1. ZrPt7Si5Ge3 (Pm): PET-OMat-S (machine-learned potential) ΔHf -0.57 eV per atom
2. PbSi3CGe3 (Pmm2): SCAN (remark: doubtful: it includes the strain energy of another functional's geometry) ΔHf 0.29 eV per atom
3. FeBC (P63mc): GGA-PBE ΔHf 0.05 eV per atom
4. copper antimony disulfide (R3m): GGA-PBEsol ΔHf -0.05 eV per atom [observed: CuSbS2 (Pnma): formation enthalpy -126.9 kJ/mol (powder, 298 K, EMF with a Cu+ solid electrolyte)]
5. Ge8S3Se5 (C2/m): GGA-PBEsol (remark: doubtful: it includes the strain energy of another functional's geometry) ΔHf -0.25 eV per atom
6. Ti2Sc2S7 (C2/m): MACE-MPA-0 (machine-learned potential) ΔHf -1.41 eV per atom
7. AlGaIn4As5P (Cm): GGA-PBE ΔHf -0.28 eV per atom
8. SnMgO2 (Pmn2_1): r2SCAN+rVV10 (remark: doubtful: it includes the strain energy of another functional's geometry) ΔHf -1.89 eV per atom